At the r2SCAN+D3(BJ) level, Hf2TaTe6 (C2/m) shows an a-axis lattice constant of 17.84 Å, a b of 3.858 Å, a unit cell dimension c of 8.295 Å, a D$_{calc}$ of 8.006 g/cm3, an average distance from each atom to its closest neighbor of 2.836 Å and a β (conventional cell) of 108.7 deg.
According to PBEsol, N substituting for S (site 3 of 9) in a sheet of Hf3Zr2S9Te (1 in 18) has an a-axis lattice constant of 3.588 Å, a b of 15.81 Å, a distance between the outermost atomic planes of 3.586 Å, an average distance from the impurity site to the 3 nearest atoms of 2.035 Å and a relative change in area per atom of -0.955 %.
At the PBEsol level, intermetallic AuPd$_{4}$Sn (Pm) shows an a-axis lattice constant of 2.998 Å, a b of 4.547 Å, a unit cell dimension c of 7.121 Å, a D$_{calc}$ of 12.97 g/cm3, an average distance from each atom to its closest neighbor of 2.731 Å and an average distance between Pd and its 12 nearest neighbours of 2.826 Å.
At the PBEsol level, a (110) film of intermetallic YSc$_{2}$Ni$_{3}$ (thickness: approx. 9 Å) shows an a-axis lattice constant of 4.512 Å, a b of 9.594 Å, an average distance from each atom to its closest neighbor of 2.562 Å and a distance between the outermost atomic planes of 7.235 Å.
According to r²SCAN, Mo substituting for Cr in HfZrCr4 (F-43m) (1 in 16) has an a-axis lattice constant of 7.114 Å, an average distance from the impurity site to the 6 nearest atoms of 2.566 Å and a relative change in volume per atom of 1.401 %.
At the r²SCAN level, a substitutional H impurity at the O site (H$_\text{O}$) (5-fold site) in CaGeO$_{3}$ perovskite (Pnma) (sublattice concentration 1/24) shows an a-axis lattice constant of 5.308 Å, a b of 7.507 Å, a unit cell dimension c of 5.278 Å, an average distance from the impurity site to the 2 nearest atoms of 1.911 Å and a relative change in volume per atom of 1.534 %.
At the PBEsol level, ScTiCo2 (Fm-3m) shows an a-axis lattice constant of 6.015 Å, a D$_{calc}$ of 6.431 g/cm3, an average distance from each atom to its closest neighbor of 2.604 Å and a shortest interatomic distance of 2.604 Å.
According to r²SCAN, a substitutional Si impurity at the N site (Si$_\text{N}$) (site 7 of 8) in ordered Ga$_{0.5}$Al$_{0.5}$N (P3m1) (4.17% Si-doped) has an a-axis lattice constant of 3.171 Å, a unit cell dimension c of 20.70 Å, an average distance from the impurity site to the 4 nearest atoms of 2.242 Å and a relative change in volume per atom of 3.242 %.
At the r²SCAN level, Ga$_{5}$Al$_{3}$As$_{2}$Sb$_{6}$ (Pm) shows an a-axis lattice constant of 7.353 Å, a b of 4.260 Å and a unit cell dimension c of 14.02 Å.
According to r²SCAN, a substitutional F impurity at the O site (F$_\text{O}$) (next to 2 Ti and 1 W) in tungsten titanium oxide (WTiO$_{4}$) (I$\bar{4}$m2) (25% F-doped) has an a-axis lattice constant of 3.942 Å, a unit cell dimension c of 8.429 Å, an average distance from the impurity site to the 3 nearest atoms of 2.066 Å and a relative change in volume per atom of -0.155 %.
According to PBEsol, TaZn3 (P4/mmm) has an a-axis lattice constant of 2.848 Å and a unit cell dimension c of 7.176 Å.
At the PBEsol level, a substitutional Mn impurity at the Sb site (Mn$_\text{Sb}$) in Y$_{6}$Sb$_{2}$As$_{3}$Te (P$\bar{1}$) (sublattice concentration 1/6) shows an a-axis lattice constant of 4.156 Å, a b of 8.412 Å, a unit cell dimension c of 9.446 Å and a relative change in volume per atom of -0.625 %.
At the r²SCAN level, ordered AlP$_{0.25}$As$_{0.75}$ (Pm) shows an a-axis lattice constant of 6.524 Å, a b of 3.969 Å and a unit cell dimension c of 6.873 Å.
At the r²SCAN level, MgYPt2Si2 (P-3m1) shows an a-axis lattice constant of 4.218 Å, a unit cell dimension c of 6.802 Å, a D$_{calc}$ of 8.867 g/cm3, an average distance from each atom to its closest neighbor of 2.615 Å and a shortest interatomic distance of 2.435 Å.
At the r²SCAN level, intermetallic Ti$_{2}$W (I4/mmm) shows an a-axis lattice constant of 3.225 Å and a unit cell dimension c of 9.554 Å.
According to PBEsol, SnSi$_{8}$C (R3m) has an a-axis lattice constant of 3.762 Å, a unit cell dimension c of 46.99 Å, a D$_{calc}$ of 3.074 g/cm3, an average distance from each atom to its closest neighbor of 2.246 Å and a shortest interatomic distance of 1.907 Å.
At the HSE06+D3 level, tin selenide (SnSe$_{5}$) (C2/m) shows an a-axis lattice constant of 12.82 Å, a b of 3.768 Å, a unit cell dimension c of 6.423 Å, a D$_{calc}$ of 5.587 g/cm3, an average distance from each atom to its closest neighbor of 2.646 Å and a β (conventional cell) of 100.2 deg.
According to r²SCAN, copper indium gallium selenide (CuInGa$_{4}$Se$_{8}$) (P$\bar{4}$2m) has an a-axis lattice constant of 5.490 Å and a unit cell dimension c of 11.46 Å.
At the r²SCAN level, Sb substituting for Bi (3-fold site) in Bi2OS2 (Cmc21) (1 in 12) shows an a-axis lattice constant of 3.924 Å, a b of 15.35 Å, a unit cell dimension c of 7.551 Å, an avg. dopant–NN distance of 2.015 Å and a relative change in volume per atom of 0.083 %.
At the r²SCAN level, hafnium titanium nickel germanide (Hf$_{2}$TiNi$_{4}$Ge$_{4}$) (Immm) shows an a-axis lattice constant of 3.877 Å, a b of 6.414 Å and a unit cell dimension c of 12.74 Å.
Experiment gives SrRu2O6 (P-31m) a = 5.206, c = 5.235 Å (295 K, powder diffraction). At the r²SCAN level, strontium ruthenium oxide (SrRu$_{2}$O$_{6}$) (P$\bar{3}$1m) shows an a-axis lattice constant of 5.266 Å and a unit cell dimension c of 5.117 Å.
At the r²SCAN level, intermetallic Sc$_{10}$Ga$_{3}$Bi$_{3}$ (P$\bar{6}$2m) shows an a-axis lattice constant of 8.287 Å and a unit cell dimension c of 6.086 Å.
At the r²SCAN level, a substitutional As impurity at the Ge site (As$_\text{Ge}$) (next to 6 Pd and 3 Sc) in scandium palladium germanide (ScPdGe) (P31m) (sublattice concentration 1/9) shows an a-axis lattice constant of 6.709 Å, a unit cell dimension c of 3.966 Å, an average distance from the impurity site to the 9 nearest atoms of 2.694 Å and a relative change in volume per atom of 0.252 %.
At the PBEsol level, Fe2CoPt (P-6m2) shows an a-axis lattice constant of 2.638 Å and a unit cell dimension c of 8.189 Å.
At the r²SCAN level, intermetallic Ta$_{5}$VMo$_{4}$ (P4/mmm) shows an a-axis lattice constant of 3.209 Å, a unit cell dimension c of 15.98 Å, a D$_{calc}$ of 13.51 g/cm3, an average distance from each atom to its closest neighbor of 2.770 Å and a shortest interatomic distance of 2.761 Å.
At the PBEsol level, rubidium cobalt fluoride (RbCoF$_{3}$) (P4/mmm) shows an a-axis lattice constant of 4.060 Å and a unit cell dimension c of 4.119 Å.
Experimentally, Y4PtGa12 (Im-3m) has a = 8.53 Å (X-ray diffraction). According to r²SCAN, intermetallic Y$_{4}$PtGa$_{12}$ (Im$\bar{3}$m) has an a-axis lattice constant of 8.572 Å.
According to r²SCAN, a substitutional Zr impurity at the Sn site (Zr$_\text{Sn}$) in intermetallic Ti$_{3}$Sn (Pm$\bar{3}$m) (sublattice concentration 1/8) has an a-axis lattice constant of 4.160 Å, an average distance from the impurity site to the 12 nearest atoms of 2.927 Å and a relative change in volume per atom of 0.375 %.
At the r²SCAN level, a substitutional Al impurity at the Ga site (Al$_\text{Ga}$) in intermetallic La$_{2}$Ni$_{3}$Ga$_{2}$ (P2$_{1}$/m) (sublattice concentration 1/8) shows an a-axis lattice constant of 4.101 Å, a b of 7.055 Å, a unit cell dimension c of 9.217 Å, an average distance from the impurity site to the 5 nearest atoms of 2.567 Å and a relative change in volume per atom of 0.053 %.
According to r²SCAN, a substitutional Co impurity at the Ag site (Co$_\text{Ag}$) (site 1 of 2) in silver tungsten oxide (Ag$_{2}$W$_{2}$O$_{7}$) (P$\bar{1}$) (sublattice concentration 1/8) has an a-axis lattice constant of 6.052 Å, a b of 7.008 Å, a unit cell dimension c of 7.509 Å, an average distance from the impurity site to the 3 nearest atoms of 2.005 Å and a relative change in volume per atom of -1.809 %.
According to r²SCAN, a substitutional Ti impurity at the Ta site (Ti$_\text{Ta}$) (site 2 of 2) in zirconium tantalum carbide (ZrTa$_{4}$C$_{5}$) (I4/mmm) (sublattice concentration 1/20) has an a-axis lattice constant of 3.186 Å, a unit cell dimension c of 22.49 Å, an average distance from the impurity site to the 6 nearest atoms of 2.233 Å and a relative change in volume per atom of -0.245 %.
At the r²SCAN level, a substitutional P impurity at the N site (P$_\text{N}$) (site 1 of 4) in InAl$_{2}$N$_{2}$As (Cm) (sublattice concentration 1/12) shows an a-axis lattice constant of 13.15 Å, a b of 3.574 Å, a unit cell dimension c of 8.567 Å, an average distance from the impurity site to the 3 nearest atoms of 2.353 Å and a relative change in volume per atom of 3.500 %.